Compound & Symmetry & Case & Method & Remark & Result & observed \\
\hline
ordered PbZr$_{0.5}$Ti$_{0.5}$O$_3$ & Pmm2 & -0.75% biaxial strain in the (100) plane & SevenNet-0 (machine-learned potential) & - & strain energy E$_s$ 0.801 meV per atom; mean in-plane stress (negative in compression) -1.259 GPa & - \\
InTaS2Se2 & Pm & -0.5% biaxial strain in the (100) plane & r2SCAN+rVV10 & - & theoretical energy gap 0.17 eV & - \\
cubic ScN & - & - & r²SCAN & - & average volume per atom 11.4 Å3/atom & volume 10.94 Å³/atom (diffraction) \\
AgInI$_2$ & I4/mcm & - & r²SCAN & - & a-axis lattice constant 8.411 angstrom; lattice parameter c 7.670 angstrom; mass per unit volume 5.833 g/cc; mean NN distance 3.067 angstrom; shortest In–neighbor distance in the first coordination shell 3.634 angstrom; longest In–X distance (X = first-shell neighbor) 4.205 angstrom & - \\
InGa$_2$Sb$_3$ & Cmc2$_1$ & - & GGA-PBEsol & - & mass per unit volume 5.631 g/cc; mean NN distance 2.675 angstrom; a-axis lattice constant 13.20 angstrom; unit-cell edge length b 7.630 angstrom; lattice parameter c 7.254 angstrom; mean distance between the antimony site and the 4 closest atoms 2.707 angstrom & - \\
YAlO$_3$ & R$\bar{3}$c & - & GGA-PBE & doubtful: it includes the strain energy of another functional's geometry & E − E(R32) -207.6 meV per atom & - \\
ordered Mg$_{0.75}$Cd$_{0.25}$O & Pm$\bar{3}$m & -2% biaxial strain in the (001) plane & GLLB-SC & - & electron effective mass 0.32 m0 & - \\
HfSn$_3$O$_8$ & P2 & - & SCAN & - & electron effective mass 0.29 m0 & - \\